Simulation summary

magnesium zinc oxide MgZn₂O₃ in P3m1, (10-10)-plane biaxial strain: +3% by r2SCAN => computed band gap 1.53 eV; vs measured: MgZn2O3 (alloy, P63mc): band gap 3.99 eV (film, optical transmission)